| crystal | symmetry | system | experimental value | theory | remark | result |
|---|---|---|---|---|---|---|
| InSe | - | sheet, +1.6% uniaxial strain in its plane, at right angles to a shortest lattice vector, other dimensions held | - | GGA-PBEsol | - | conduction band minimum below the vacuum level 4.44 eV |
| Pb3Mg3S4Se2 | Cm | - | - | SevenNet-l3i5 (machine-learned potential) | without LO-TO splitting | highest phonon wavenumber at q = 0 (without LO–TO splitting) 246 cm-1 |
| GeSb2Te4 | - | freestanding sheet | - | HSE06@PBE | doubtful: differences from other cells or methods may come from unequal k-meshes, smearings or other settings | conduction band minimum below the vacuum level 4.47 eV |
| cubic KCdF3 | Pm-3m | - | - | SevenNet-0 (machine-learned potential) | - | longitudinal acoustic velocity (polycrystalline average) 4.548 km/s; S-wave velocity of the polycrystalline material 2.268 km/s; Debye temperature from elastic wave velocities 289.5 K |
| Al3As2Sb | P3m1 | - | - | RPBE | - | lowest Γ-point phonon frequency excluding acoustic modes (imaginary reported as negative) 56.66 cm-1 |
| Ga3N2Sb | P3m1 | biaxially strained by +0.75% in the (0001) plane | - | r²SCAN+rVV10 | - | ε_⊥ (normal to the (0001) plane) -0.330 % |
| In4NAsSb2 | R3m | - | - | MACE-MPA-0 (machine-learned potential) | - | cell volume per atom 29.1 Å³ per atom |
| InSc2Y3N6 | P2/m | uniaxial strain ε = -1.5% along [100] | - | PW91 | - | average electron effective mass 0.27 m_0 |
| In6TeSe2S3 | Cm | uniaxially strained by -3.6% along [100], zero transverse strain | - | LDA | - | average electron effective mass 0.08 m_0 |
| CrCuTe2 | P-4m2 | uniaxial strain ε = +1% along [100] | - | LDA | - | cell volume per atom 25.7 Å³ per atom |
| Sn2Ga3Ag3 | Pmm2 | at 1 gigapascals | - | GGA-PBE | - | cell volume per atom 20.6 Å³ per atom |
| HfZrTi2N4 | Cm | +3% uniaxial strain along [010], other dimensions held | - | GGA-PBE | - | density of states within about 0.2 eV of the Fermi energy 0.413 states/eV per atom |
| AlNaNBr | R3m | - | - | rev-vdW-DF2 | - | lattice constant a 3.894 Å; c 21.22 Å; calculated density 2.572 g cm⁻³; mean nearest-neighbour (NN) spacing 2.120 Å |
| MnMgSeTe | Pmm2 | - | - | GGA-PBEsol | not the ground state; without LO-TO splitting | highest phonon wavenumber at q = 0 (without LO–TO splitting) 267 cm-1 |
| TaLiO3 | Cmcm | - | TaLiO3 (R3c): volume 10.57 Å³/atom (293 K, diffraction) | MACE-MPA-0 (machine-learned potential) | - | cell volume per atom 14.8 Å³ per atom |
| Zr2Hf3N5 | R-3m | biaxially strained by +1% in the (0001) plane | - | PET-MAD-S 1.6 (machine-learned potential) | - | strain energy per atom 2.625 meV/atom; average of the two in-plane principal stresses (tension taken as positive) 3.547 GPa |
| D019 Ti3Ga | P63/mmc | -1.5% uniaxial strain along [11-20] | unstrained Ti3Ga (P63/mmc): volume 16.54 Å³/atom (diffraction) | r²SCAN | - | cell volume per atom 16.1 Å³ per atom |
| Ti4CN3 | Pm-3m | at 7.5 gigapascals | - | r²SCAN | - | compression modulus 320 GPa |
| WN2 | P6_3/mmc | - | - | GGA-PBEsol | - | lowest Γ-point phonon frequency excluding acoustic modes (imaginary reported as negative) 122.8 cm-1; orientationally averaged electronic relative permittivity ε_r,∞ 13.85; zero-frequency electronic refractive index (directional average) 3.722 |
| ZnMgO2 | R-3m | uniaxial strain ε = -1.5% along [11-20] | - | r²SCAN | - | cell volume per atom 9.4 Å³ per atom |
| Sn5SiGe6 | P3m1 | biaxially strained by +1% in the (11-20) plane | - | GFN1-xTB (tight binding) | - | cell volume per atom 27.8 Å³ per atom |
| Ni2Zr3RuSi3 | P3m1 | - | - | SevenNet-0 (machine-learned potential) | without LO-TO splitting | highest phonon wavenumber at q = 0 (without LO–TO splitting) 316 cm-1 |
| AlScO3 | R3 | biaxially strained by -0.5% in the (0001) plane | - | PET-MAD-S 1.6+D3(BJ) (machine-learned potential) | - | strain energy per atom 0.724 meV/atom; average of the two in-plane principal stresses (tension taken as positive) -2.361 GPa |
| 2H-WTe2 | - | - | - | rev-vdW-DF2 | - | cell volume per atom 25.5 Å³ per atom |
| SnGe4Si | C2 | - | - | optB88-vdW | - | cell volume per atom 23.4 Å³ per atom |
| SnV3 | P6_3/mmc | lattice fixed to that of Ti3Sn | unstrained SnV3 (A15, Pm-3n): band gap 0 eV (a metal, no gap) | PW91 | - | calculated band gap 0.00 eV |
| Ti2PdNiSi4 | Pm | +2.4% uniaxial strain along [001] | - | GGA-PBEsol | - | d_max from Si to its first coordination shell 3.011 Å; mean ε_trans -0.787 % |
| Pb4C3Ge | P3m1 | - | - | LDA | - | density of states within about 0.2 eV of the Fermi energy 0.299 states/eV per atom |
| NbTeF2 | P4/mmm | biaxially strained by +2.4% in the (001) plane | - | GGA-PBEsol | - | lattice constant a 4.141 Å; c 5.358 Å; calculated density 4.673 g cm⁻³; mean nearest-neighbour (NN) spacing 2.222 Å; shortest Nb–X distance (X in the first shell) 2.070 Å; d_max from Nb to its first coordination shell 2.070 Å |
| Cd5ZnS5Se | P2 | - | - | LDA | - | average electron effective mass 0.09 m_0 |
| TiY3O6 | P-62m | biaxially strained by -1% in the (0001) plane | - | r²SCAN | - | density of states within about 0.2 eV of the Fermi energy 0.408 states/eV per atom; DOS spin polarization near E_F 84.80 %; largest on-site spin moment 0.677 μ_B; strain energy per atom 2.199 meV/atom; average of the two in-plane principal stresses (tension taken as positive) -1.731 GPa |
| SnCuO2 | - | freestanding sheet, ε_biax = +2.4% in plane | - | PET-OMAD-S (machine-learned potential) | - | strain energy per atom 12.88 meV/atom; average in-plane stress σ_2D (+ tensile, − compressive) 2.279 N/m |